| compound | space group | method | worst-case Pourbaix instability ΔG_pbx normalised per manganese atom (pH = 0, E = 1.23 to 1.8 V) [eV] |
|---|---|---|---|
| Ba2MnTaO6 | I4/mmm | derived from a Pourbaix diagram (r2SCAN+U, with tabulated energies of ions and oxides) | 4.76 |